{"formula": "Ga4B8GeP11", "sg": "P3m1, trigonal", "xc": "PBEsol", "unit-cell parameter a [Å]": 6.704, "c-axis lattice parameter [Å]": 8.686}
{"formula": "InAlSeTe", "sg": "P3m1, trigonal", "case": "cobalt-on-indium substitution (Co_In) (next to 1 Al and 3 Te), 1 in 8", "xc": "rev-vdW-DF2", "unit-cell parameter a [Å]": 4.022, "c-axis lattice parameter [Å]": 16.94, "⟨d_NN⟩ (dopant site, 4-fold coordination) [Å]": 2.400, "volumetric strain based on volume per atom [%]": -3.276}
{"formula": "In3NAsSb", "sg": "P3m1", "xc": "PBE", "unit-cell parameter a [Å]": 4.172, "c-axis lattice parameter [Å]": 10.65, "volumetric mass density [g cm⁻³]": 5.740, "mean nearest-neighbour distance [Å]": 2.474, "minimum distance between any two atoms [Å]": 2.184}
{"formula": "ZrTiWSi6", "sg": "P2", "xc": "r2SCAN", "unit-cell parameter a [Å]": 4.777, "unit-cell parameter b [Å]": 6.586, "c-axis lattice parameter [Å]": 4.779}
{"formula": "HfWCN", "sg": "P3m1, trigonal", "case": "zirconium-on-hafnium substitution (Zr_Hf), 1 in 9", "xc": "r2SCAN", "unit-cell parameter a [Å]": 2.989, "c-axis lattice parameter [Å]": 5.789, "⟨d_NN⟩ (dopant site, 6-fold coordination) [Å]": 2.336, "volumetric strain based on volume per atom [%]": 0.228}
{"formula": "MnFe6", "sg": "C2/m, monoclinic", "xc": "PBE", "remark": "doubtful", "unit-cell parameter a [Å]": 10.95, "unit-cell parameter b [Å]": 2.470, "c-axis lattice parameter [Å]": 6.089, "volumetric mass density [g cm⁻³]": 8.503, "mean nearest-neighbour distance [Å]": 2.424, "lattice angle β of the conventional cell [degrees]": 112.3}
{"formula": "Al2In2PAs2Sb", "sg": "Pmm2", "xc": "PBE", "unit-cell parameter a [Å]": 4.250, "unit-cell parameter b [Å]": 8.503, "c-axis lattice parameter [Å]": 6.000}
{"formula": "In2GaP3", "sg": "P3m1, trigonal", "case": "under +0.5% of biaxial strain in the (0001) plane ({111} on the underlying cubic axes)", "xc": "PBEsol", "unit-cell parameter a [Å]": 4.073, "c-axis lattice parameter [Å]": 9.914}
{"formula": "Li2CuO2", "sg": "Immm", "xc": "LDA", "unit-cell parameter a [Å]": 2.835, "unit-cell parameter b [Å]": 3.624, "c-axis lattice parameter [Å]": 9.039, "volumetric mass density [g cm⁻³]": 3.913, "mean nearest-neighbour distance [Å]": 1.906, "minimum distance between any two atoms [Å]": 1.901, "experiment": "a = 2.86 Å (295 K, powder XRD, on the paper's own axes), density 3.68 g/cm³ (single crystal, X-ray diffraction)"}
{"formula": "Ga5AlAs6", "sg": "P3m1, trigonal", "xc": "PBEsol", "unit-cell parameter a [Å]": 4.026, "c-axis lattice parameter [Å]": 19.68}
{"formula": "Mg3H4O5", "sg": "P-3m1", "xc": "rev-vdW-DF2", "unit-cell parameter a [Å]": 3.099, "c-axis lattice parameter [Å]": 12.03}
{"formula": "Nb2Si3C5", "sg": "Cm, monoclinic", "xc": "r2SCAN", "unit-cell parameter a [Å]": 5.642, "unit-cell parameter b [Å]": 16.09, "c-axis lattice parameter [Å]": 3.160}
{"formula": "PtPdSi2", "sg": "Cc, monoclinic", "case": "gallium-on-silicon substitution (Ga_Si) (site 2 of 4), 12.5% Ga", "xc": "PBE", "unit-cell parameter a [Å]": 7.039, "unit-cell parameter b [Å]": 12.28, "c-axis lattice parameter [Å]": 5.669, "⟨d_NN⟩ (dopant site, 8-fold coordination) [Å]": 2.658, "volumetric strain based on volume per atom [%]": 0.723}
{"formula": "MoRuN2", "sg": "Pnnm", "xc": "PBE", "unit-cell parameter a [Å]": 4.925, "unit-cell parameter b [Å]": 5.626, "c-axis lattice parameter [Å]": 2.865, "volumetric mass density [g cm⁻³]": 9.414, "mean nearest-neighbour distance [Å]": 2.154, "minimum distance between any two atoms [Å]": 2.153}
{"formula": "Ta2NbN3", "sg": "P-6, hexagonal", "case": "titanium-on-niobium substitution (Ti_Nb), 25% Ti", "xc": "PBEsol", "unit-cell parameter a [Å]": 5.176, "c-axis lattice parameter [Å]": 2.883, "⟨d_NN⟩ (dopant site, 6-fold coordination) [Å]": 2.141, "volumetric strain based on volume per atom [%]": -0.863}
{"formula": "SnC3O8", "sg": "C2, monoclinic", "case": "boron-on-carbon substitution (B_C) (site 2 of 2), 1 in 6", "xc": "PBEsol", "unit-cell parameter a [Å]": 5.943, "unit-cell parameter b [Å]": 5.963, "c-axis lattice parameter [Å]": 6.498, "⟨d_NN⟩ (dopant site, 4-fold coordination) [Å]": 1.470, "volumetric strain based on volume per atom [%]": 1.700}
{"formula": "BaSrTa2O6", "sg": "P4/mmm, tetragonal", "case": "nitrogen-on-oxygen substitution (N_O) (site 1 of 3), 4.17% N", "xc": "PBE", "unit-cell parameter a [Å]": 4.091, "c-axis lattice parameter [Å]": 8.214, "⟨d_NN⟩ (dopant site, 2-fold coordination) [Å]": 2.012, "volumetric strain based on volume per atom [%]": 0.014}
{"formula": "SiGe", "sg": "Pmma", "case": "Bi substituting for Ge (next to 2 Ge and 2 Si), 1 in 16", "xc": "PBE", "unit-cell parameter a [Å]": 4.020, "unit-cell parameter b [Å]": 3.992, "c-axis lattice parameter [Å]": 11.25, "⟨d_NN⟩ (dopant site, 4-fold coordination) [Å]": 2.699, "volumetric strain based on volume per atom [%]": 2.127}
{"formula": "6H-zinc sulphide", "sg": "P6_3mc, hexagonal", "case": "aluminum-on-zinc substitution (Al_Zn) (site 2 of 3), 1 in 18", "xc": "r2SCAN", "unit-cell parameter a [Å]": 3.825, "c-axis lattice parameter [Å]": 18.70, "⟨d_NN⟩ (dopant site, 4-fold coordination) [Å]": 2.278, "volumetric strain based on volume per atom [%]": 1.097}
{"formula": "BTO", "sg": "Pm, monoclinic", "xc": "PBEsol", "unit-cell parameter a [Å]": 4.005, "unit-cell parameter b [Å]": 3.954, "c-axis lattice parameter [Å]": 4.005}
{"formula": "alpha-silicon nitride", "case": "bismuth-on-silicon substitution (Bi_Si) (site 1 of 2), 1 in 12", "xc": "PBEsol", "unit-cell parameter a [Å]": 7.911, "c-axis lattice parameter [Å]": 5.733, "⟨d_NN⟩ (dopant site, 4-fold coordination) [Å]": 2.136, "volumetric strain based on volume per atom [%]": 5.333}
{"formula": "W2AlN", "sg": "P6_3/mmc, hexagonal", "xc": "PBE", "unit-cell parameter a [Å]": 2.835, "c-axis lattice parameter [Å]": 14.91}
{"formula": "aluminum oxide", "sg": "R-3, rhombohedral", "case": "germanium-on-aluminum substitution (Ge_Al) (site 2 of 3), 25% Ge", "xc": "PBE", "unit-cell parameter a [Å]": 4.920, "c-axis lattice parameter [Å]": 14.99, "⟨d_NN⟩ (dopant site, 6-fold coordination) [Å]": 2.156, "volumetric strain based on volume per atom [%]": 13.75}
{"formula": "CdCu3O4", "sg": "P3m1", "xc": "PBE", "unit-cell parameter a [Å]": 3.267, "c-axis lattice parameter [Å]": 11.07}